Calculated properties

- cubic HfCoNi₄ (F4̄3m), neutral cobalt vacancy, supercell of 24 atoms: HSE06 D(E) averaged from about 0.4 eV below to about 0.4 eV above EF 0.370 states/eV per atom, spin polarization around the Fermi energy -26.26 %, net magnetic moment of the simulation cell (spin only) 10.28 μB, largest atomic spin magnetic moment 1.905 μB
- MgCu2SiS2Se2 (Fmm2): optPBE-vdW mean atomic volume 21 Å³/atom
- Ni9Zn2Sb (P4/mmm): r2SCAN unit-cell parameter a 3.612 Å, unit-cell parameter c 10.61 Å
- hexagonal manganese(II) oxide (MnO) (P6̄2m): r2SCAN+rVV10 mean atomic volume 12 Å³/atom; vs lab value: MnO (Fm-3m): volume = 10.99 Å³/atom (diffraction)
- tetragonal W₅Mo (P4/mmm), (101) face, 12.0-Å-thick slab: PBEsol D(E) averaged from about 0.2 eV below to about 0.2 eV above EF 0.699 states/eV per atom
- Nb3CN2 (P-62m), (10-10) surface, 13.3 Å film: N12 (remark: doubtful: it includes the strain energy of another functional's geometry) surface energy σ 2.8 J/m²
- tetragonal europium dicarbide (EuC₂) (I4/mmm), (100) face, 5.7-Å-thick slab: HSE06 D(E) averaged from about 0.2 eV below to about 0.2 eV above EF 0.284 states/eV per atom, spin polarization around the Fermi energy 60.22 %, largest atomic spin magnetic moment 6.846 μB
- tetragonal AuCu₂Zn (I4̄m2), (100) face, 5.6-Å-thick slab: r2SCAN D(E) averaged from about 0.2 eV below to about 0.2 eV above EF 0.306 states/eV per atom
- tetragonal WV₂O₆ (P4₂/mnm), nitrogen-for-oxygen substitution (site 2 of 2), 4.17% N doping: r2SCAN unit-cell parameter a 4.635 Å, unit-cell parameter c 8.817 Å, ⟨d⟩ from the doped site to its 3 NNs 1.936 Å, ΔV_atom/V_atom 0.051 %
- rhombohedral BaRh₂Sb (R3̄m): OFR2 (remark: doubtful: it includes the strain energy of another functional's geometry) E_form -0.5 eV per atom
- trigonal NbW₃S₃Se₅ (P3m1), nitrogen-for-sulfur substitution (site 1 of 3), 1 out of 9: r2SCAN+D3(BJ) ΔE_sub 1.9 eV
- orthorhombic La₃LuCr₄C₂Si₄ (Amm2): OFR2 D(E) averaged from about 0.4 eV below to about 0.4 eV above EF 0.790 states/eV per atom
- monoclinic Mg₃HfTi₂N₆ (C2/m), sulfur-for-nitrogen substitution (site 2 of 2), 1 out of 18: rSCAN (remark: doubtful: it includes the strain energy of another functional's geometry) ΔE_sub 1.6 eV
- rhombohedral Y₂Rh₃Ge (R3̄m), lanthanum-for-yttrium substitution, 1 out of 8: rMS-RPBEl (remark: doubtful: it includes the strain energy of another functional's geometry) ΔE_sub 0.3 eV
- chalcopyrite AGSe (I4̄2d), iron-for-gallium substitution, 25% Fe doping: r2SCAN net magnetic moment of the simulation cell (spin only) 5 μB, largest atomic spin magnetic moment 3.685 μB
- Co2Pt4CuAl (Cm): r2SCAN mean atomic volume 14 Å³/atom